Within PBE0@PBE, Ag2S [Pn-3m, #224] is found to have a calculated smallest direct gap of 3.312 eV. As measured, Ag2S (monoclinic phase I (distorted anti-PbCl2 type), P21/c) has a band gap of 0.9 eV (synchrotron IR transmission).

ordered GaP0.5As0.5 [Cm, #8] was studied in HSE06@PBE, where its calculated smallest direct gap equals 1.974 eV. Experimentally, GaP0.5As0.5 (alloy, F-43m) has a smallest direct gap of 2.04 eV (polycrystal, 1e+17 carriers per cm³, 300 K, electroreflectance).

BN [Fmm2, #42] (+1.2% isotropic strain within the (010) plane) was studied in GW (G₀W₀@PBE), where its calculated smallest direct gap equals 6.096 eV. In experiments on BN (hexagonal (h-BN), P63/mmc), the smallest direct gap is 6.4 eV (film, 300 K, photocurrent spectroscopy).

Within PBE0@PBE, YNbO4 [P21/c, #14] is found to have a calculated smallest direct gap of 4.746 eV. When YNbO4 (C2/c) is measured, the optical gap is 4.4 eV (at an unstated temperature, from Tauc plots of transmittance, on a single crystal).